Calculated properties

compound  symmetry  case  functional  remark  result  experimental value
ordered Hf$_{0.5}$Zr$_{0.5}$S$_2$  C2/m, #12  sheet, 1-layer  PBE+D3(BJ)  -  mean nearest-neighbour (NN) spacing 2.548 angstrom; height difference Δz between the highest and lowest atoms 2.918 angstrom; lattice constant a 3.632 angstrom; b 6.286 angstrom  -
Co$_2$CuS$_4$  Fd$\bar{3}$m, #227  Si$_\text{Co}$ defect, Si doping level: 25%  r2SCAN meta-GGA  -  lattice constant a 9.487 angstrom; mean distance between the dopant and its 6 nearest neighbours 2.289 angstrom; ΔV$_{atom}$/V$_{atom}$ 2.006 %  -
ordered Al$_{0.75}$Ga$_{0.25}$Sb  P$\bar{4}$3m, #215  -  PET-OMat-S (machine-learned potential)  -  compression modulus 49 GPa  -
ordered Be$_4$CuMg$_{0.5}$Cd$_{0.5}$  P$\bar{4}$m2, #115  -  DFT (PBE)  -  lattice constant a 4.443 angstrom; cell parameter along the c axis 6.301 angstrom  -
Cu$_2$SrO$_3$(100) slab  Pmmn, #59  d$_{slab}$ = 3.9 Å  AM05  doubtful  density of electronic states g(E) within roughly 0.2 eV on either side of the Fermi level 0.504 states/eV per atom  -
ZnAl2  P-3m1  (10-10) surface, 12.1 Å film  DFT (PBEsol)  -  density of electronic states g(E) within roughly 0.2 eV on either side of the Fermi level 0.348 states/eV per atom  -
ordered Ga$_{0.8}$Al$_{0.2}$P$_{0.4}$As$_{0.6}$(100) slab  I$\bar{4}$m2, #119  d$_{slab}$ = 5.9 Å  PET-OMat-S (machine-learned potential)  -  surface energy σ 0.69 J m-2  -
ZrO$_2$  Pca2$_1$, #29  -  r2SCAN meta-GGA  -  computed direct band gap 4.515 eV  ZrO2 (monoclinic, P21/c): smallest direct gap 5.3 eV (electron energy loss spectroscopy)
TiSrLiH$_6$  F$\bar{4}$3m, #216  V$_\text{Ti}$ (q = 0) defect, 36-atom supercell, referenced to the pure elements  revPBE  doubtful: it includes the strain energy of another functional's geometry  formation energy E$_f$ 4.07 eV  -
B2 CuY  -  -  DFT-LDA  -  V/N 19.3 Å^3/atom  -
BiSbSe$_3$  R3m, #160  -  DFT-LDA  doubtful: it includes the strain energy of another functional's geometry  formation energy -0.30 eV atom⁻¹  -
Pb$_2$SrCs$_3$Cl$_9$  P$\bar{3}$m1, #164  -  DFT (PBEsol)  -  formation energy -1.82 eV atom⁻¹  -
monoclinic NiPO3  C2/m, #12  neutral Ni-on-P antisite, 30-atom simulation cell, with respect to the elemental phases  DFT-LDA  not the ground state; doubtful: it includes the strain energy of another functional's geometry  formation energy E$_f$ 1.89 eV  -
Ru2IrNi2Al5  P4mm  (110) surface, 6.3 Å film  PET-OMat-S (machine-learned potential)  -  surface energy σ 1.87 J m-2  -
4H-Ag(0001) slab  -  d$_{slab}$ = 4.7 Å  EAM (force field)  -  surface energy σ 0.61 J m-2  Ag (Fm-3m): mean surface energy 1.14 J/m² (crystal-vapor)
SiO$_2$  -  (110) film, roughly 12 angstroms thick  DFT (PBEsol)  -  lattice constant a 2.683 angstrom; b 5.931 angstrom; mean nearest-neighbour (NN) spacing 1.733 angstrom; height difference Δz between the highest and lowest atoms 11.35 angstrom  -